Simulation summary

Crystal & Space group & System & Method & Remark & Result & lab value \\
\hline
Hf₅Te₄ & I4/m & (110) face, 22.5 Å thick layer & HSE03 & - & D(E) averaged from about 0.2 eV below to about 0.2 eV above EF 0.451 states/eV per atom & - \\
ordered Ga₀.₈Al₀.₂P₀.₆As₀.₄ & R3m & - & GGA-PBEsol & - & aggregate shear-wave velocity VS 3.323 km s⁻¹; Debye temperature ΘD from the average sound velocity 397.1 K & - \\
ordered AgAl₀.₅Ga₀.₅ClBr₃ & P1 & - & r²SCAN & - & me* 0.46 m0 & - \\
La2Pd6Zn & P-3m1 & neutral Pd vacancy, 27-atom cell, from the pure elements & r2SCAN+SOC & doubtful: it includes the strain energy of another functional's geometry & formation energy 1.48 eV & - \\
TiCu₃Ag₅ & Imm2 & - & EAM (force field) & - & aggregate shear-wave velocity VS 2.015 km s⁻¹; Debye temperature ΘD from the average sound velocity 269.4 K & - \\
MgY2HfO6 & R3 & S substituting for O (site 1 of 2), 1 in 24 & r²SCAN & doubtful: two programs disagree under PBEsol & ΔE_sub 4.17 eV & - \\
MnGa2O4 & C2/m & (010) surface, 7.5 Å film & HISS & not the ground state; doubtful: it includes the strain energy of another functional's geometry & surface energy 1.33 J/m^2 & - \\
nickel monosilicide & Pmmn & - & r²SCAN & - & volume 11.3 Å³ per atom & NiSi (Pnma): volume 12.10 Å³/atom (diffraction) \\
Hg₂ZnSTe₂ & Cm & V_S⁰ (next to 1 Hg and 3 Zn), 36-atom supercell, referenced to the pure elements & PET-MAD-S 1.6 (machine-learned potential) & - & formation energy 1.73 eV & - \\
A15 niobium-three-tin & - & W_Sn, 1 out of 8 & HSE & - & D(E) averaged from about 0.4 eV below to about 0.4 eV above EF 0.833 states/eV per atom & - \\
Cu₂CdSiS₄ & Pmn2₁ & Bi_S (site 1 of 3), 1 out of 16 & GGA-PBEsol & doubtful: the moment doesn't fit the electron count, so bands are partly filled on this k-mesh & total magnetization of the cell 0.805 μ_B; maximum local spin moment 0.136 μ_B & - \\
1T-niobium(IV) telluride & P3̄m1 & - & LDA & - & formation energy from the elements -0.44 eV/atom & - \\